Computed values

crystal	symmetry	system	experimental value	method	volume [Å³/atom]
K₂PdF₃I	Amm2, orthorhombic	-	-	r²SCAN	21.4
Nb₃ReS₈	P-6m2, hexagonal	-	-	r2SCAN+D3(BJ)	19.0
TaIrCoCu	F-43m, cubic	-	-	MACE-MPA-0 (machine-learned potential)	13.9
Zn₃CdHgSeTe₄	Pm, monoclinic	uniaxial strain ε = +1.5% along [010]	-	PBEsol	29.4
AlGaS₂Se	Cmc2₁, orthorhombic	-	-	PET-OMat-S+D3(BJ) (machine-learned potential)	20.4
MnAgCu2	R-3m	at 5 GPa	-	r²SCAN	13.4
VAu₂	Cmcm, orthorhombic	(001) biaxial strain, ε = -1.5%	unstrained VAu2 (Cmcm): volume = 15.93 Å³/atom (diffraction)	PBEsol	15.7
CrMn₃Ni₂	Amm2, orthorhombic	(001) biaxial strain, ε = +0.8%	-	r²SCAN	10.6
Rb₂CaF₂I₂	I4/mmm, tetragonal	-	-	PBEsol	28.5
NiInSn	F-43m	-	-	r²SCAN	19.6
Ni2AuIn4	R-3m	-	-	r²SCAN	19.7
Pb₂SnSTe₂	I4/mmm, tetragonal	at 3 GPa	-	PBEsol	28.8
ScSiSe₃	R-3, rhombohedral	(0001) biaxial strain, ε = +1.5%	-	PET-MAD-S 1.6+D3(BJ) (machine-learned potential)	24.7
Rb2LiNiF6	Fm-3m	spins alternating (111) planes	-	PBEsol	13.2
GdCoC₂	Cc, monoclinic	-	-	r²SCAN	12.2
CsRbPtH₄	I-4m2, tetragonal	uniaxial strain ε = +1% along [100]	-	PET-OMAD-S (machine-learned potential)	21.7
PtNi₄In	P-6m2, hexagonal	-	-	PBEsol	12.8
C₈H₈N₂O₂	C2/c, monoclinic	-	volume = 9.64 Å³/atom (173 K, diffraction)	HSE06+D3(BJ)	9.3
Pd₂S₃	R-3m, rhombohedral	at 4.5 GPa	-	rev-vdW-DF2	16.2
MnFeSi₂	Fm-3m, cubic	-	-	OFR2	10.3
CaAgBi2	P4/nmm	-	-	SOGGA	25.7
chalcopyrite silver gallium sulfide	I-42d, tetragonal	uniaxial strain ε = +3% along [100]	unstrained AgGaS2 (I-42d): volume = 21.15 Å³/atom (diffraction)	r²SCAN	21.6
A7 P	R-3m	-	P (Cmce): volume = 19.03 Å³/atom (293 K, diffraction)	r2SCAN+D3(BJ)	15.4
HfAu₅Zn₄	P4/mmm, tetragonal	-	-	PBEsol	16.0